First-principles data

At the LDA level, CoSe (cobalt(II) selenide) (space group P63/mmc, No. 194) (remark: without LO-TO splitting) shows a top zone-centre optical mode of 254 cm⁻¹.

According to PBE, Sc4Ga3BN8 (space group Pm) has an average volume per atom of 12.4 Å3/atom.

At the HSE06@PBE level, Cs4SeS4 (space group P-43m, No. 215) (+3% biaxial strain in the (111) plane) shows a theoretical direct band gap of 2.027 eV.

At the PBEsol level, InTaO4 (indium tantalate) (space group Cmmm, No. 65) (+2% biaxial strain in the (100) plane, other dimensions held) shows a theoretical E_gap of 2.27 eV.

According to HSE06@PBE, CaBeS4 (space group P21/c, No. 14) has a theoretical E_gap of 2.85 eV.

According to PBE, a sheet of ZrSnSe4 (+2.4% uniaxial strain in its plane, at right angles to a shortest lattice vector, other dimensions held) has a mean nearest-neighbour (NN) spacing of 2.718 Å, a geometric thickness (center to center of the outermost atoms) of 3.164 Å, a min. Sn–1NN distance of 2.730 Å and a maximum distance from Sn to its first-shell neighbors of 2.847 Å.

At the RPBE level, GeSi2N4 (space group P21/m, No. 11) (+2.4% uniaxial strain along [001]) shows a theoretical E_gap of 3.33 eV.

According to PBEsol, Pb2BiVO6 (space group P4/mmm, No. 123) (remark: not the ground state) has an average volume per atom of 14.0 Å3/atom. As measured, Pb2BiVO6 (Pc) has a volume of 16.36 Å³/atom (diffraction).

At the LDA level, CsKCa2Sb2 (space group Pmmm, No. 47) shows a heat of formation of -0.61 eV/atom.

At the PBE level, Pb2TiRuO6 (space group Pmm2) shows a ρ of 8.641 g/cm³, a mean nearest-neighbour (NN) spacing of 2.067 Å, a unit-cell parameter a of 3.950 Å, a unit-cell parameter b of 8.010 Å, a cell parameter along the c axis of 4.004 Å and an average of the 6 shortest interatomic distances from the Ru site of 2.005 Å.

According to PBE, Ba3Ti2SnO9 (space group P4/mmm) (+1.6% biaxial strain in the (100) plane) has an average volume per atom of 13.8 Å3/atom.

According to TASK, CdHgTe2 (space group Pmc21, No. 26) has a theoretical E_gap of 0.84 eV.